At the WC level, RhNiP (F-43m) (remark: without LO-TO splitting) shows a highest-frequency Γ mode without LO–TO splitting of 365 1/cm.
At the revTPSS level, MoRuIrO6 (P3m1) (+1% biaxial strain in the (0001) plane, other dimensions held) shows a calculated band-gap energy of 0.0 eV.
According to rVV10, Ta2C (P-31m) has an average volume per atom of 14 Å³ per atom. Measurements on Ta2C (P-3m1) find a volume of 13.77 Å³/atom (293 K, diffraction).
At the PBEsol level, K2AlTlTe4 (I-42m) (remark: without LO-TO splitting) shows a highest-frequency Γ mode without LO–TO splitting of 287 1/cm.
According to PET-MAD-S 1.6 (machine-learned potential), C3Ge2Si (Imm2) has an average volume per atom of 12 Å³ per atom.
According to HSE06, K2LiAs (R3m) has a calculated band-gap energy of 0.7 eV.
At the HSE06 level, TiMo2Cr (P4/mmm) shows a min. optical phonon freq. at Γ (imag. as negative) of 161.8 1/cm.
At the r2SCAN level, Zr3N4 (R-3m) (-1.6% biaxial strain in the (0001) plane) shows an average volume per atom of 12 Å³ per atom. In experiments on unstrained Zr3N4 (I-43d), the volume is 10.94 Å³/atom (diffraction).
According to HSE06, gurimite (Ba3V2O8) (at a pressure of 4 GPa) has a calculated minimum vertical band gap of 5.616 eV. As measured, Ba3V2O8 (rhombohedral, R-3m) at ambient pressure has an optical gap of 4.0 eV (fundamental absorption boundary, optical absorption).
At the PET-MAD-S 1.6 (machine-learned potential) level, CsScS2 (P63/mmc) shows a formation energy from the elements of -2.0 eV per atom.
At the r2SCAN level, SrBiBO4 (C2/m) (on the lattice of BaBiBO4) shows a mean nearest-neighbour (NN) spacing of 1.752 angstrom and an average of the 9 shortest interatomic distances from the Sr site of 2.846 angstrom.
According to LDA, Sb2S3 (P21/c) (biaxially strained by -0.8% in the (010) plane) has a calculated band-gap energy of 1.4 eV. When unstrained Sb2S3 (Pnma) is measured, the band gap is 1.63 eV (300 K, direct).
According to optB88-vdW, CuSnBi (P63mc) has a min. optical phonon freq. at Γ (imag. as negative) of 29.55 1/cm.
At the r2SCAN level, Li2CdSnS4 (I-42m) (biaxially strained by +3% in the (001) plane) shows a lattice strain Δd/d_0 of the (001) planes of -4.328 %.
At the r2SCAN-L level, ordered Hg0.2Zn0.8Te (I-4m2) (strained +3.6% in shear between [100] and [001]) shows a calculated band-gap energy of 0.9 eV.
At the HSEsol+SOC level, Sr2Pt2InSi (P4mm) shows a calculated band-gap energy of 0.0 eV.